First-principles data

## Ba2Sr2In3GaAl4 (I4mm)
r2SCAN results
density of states within about 0.4 eV of the Fermi level: 0.278 states/eV per atom
highest zone-centre vibration of the computed cell: 251.4 cm⁻¹
energy of mixing from BaSrGa2Al2 and BaSrIn2Al2 in the P4mm structure: 7.501 meV/atom

## MnGa4 (Im-3m), -1% biaxial strain in the (111) plane
rVV10 results
density of states within about 0.4 eV of the Fermi level: 0.412 states/eV per atom
largest spin moment on one atom: 1.048 μB
measured: MnGa4 (Im-3m): ordered moment = 0.8 μB (for Mn, at 1.5 K, by neutron powder diffraction, on a polycrystal)

## monoclinic Hf4NbMoC6 (C2/m, no. 12)
optB88-vdW results
density of states within about 0.4 eV of the Fermi level: 0.263 states/eV per atom

## La2CoAg3Si4 (C222)
mBEEF results
remark: not the ground state
density of states within about 0.4 eV of the Fermi level: 0.306 states/eV per atom
spin polarisation near the Fermi level: -10.38 %
largest spin moment on one atom: 1.713 μB

## HfCu3Se4 (P-43m)
PBEsol results
density of states within about 0.4 eV of the Fermi level: 0.658 states/eV per atom
shear modulus (Hill average): 17.69 GPa
Young's modulus (Hill average): 45.52 GPa
elastic constant C11: 71.89 GPa
elastic constant C12: 17.33 GPa
elastic constant C44: 13.15 GPa

## orthorhombic Ta2NbV2 (Amm2, no. 38)
r2SCAN results
density of states within about 0.4 eV of the Fermi level: 1.494 states/eV per atom
highest zone-centre vibration of the computed cell: 236.9 cm⁻¹
energy of mixing from Ta3V2 and Nb3V2 in the I4/mmm structure: 4.791 meV/atom

## monoclinic CoCu4 (C2/m, no. 12)
AM05 results
density of states within about 0.4 eV of the Fermi level: 0.600 states/eV per atom
spin polarisation near the Fermi level: -45.06 %
largest spin moment on one atom: 1.511 μB

## orthorhombic SrIrIn2 (Cmcm, no. 63)
v2-sregTM results
density of states within about 0.4 eV of the Fermi level: 0.521 states/eV per atom